rhombohedral AlLaO$_3$, +3% biaxial (11-20) strain at constant perpendicular cell length / PBE+D3(BJ) / computed direct gap E$_g$,dir: 3.512 eV [measured: unstrained AlLaO3 (R-3c): band gap 5.6 eV (single crystal, optical measurement)]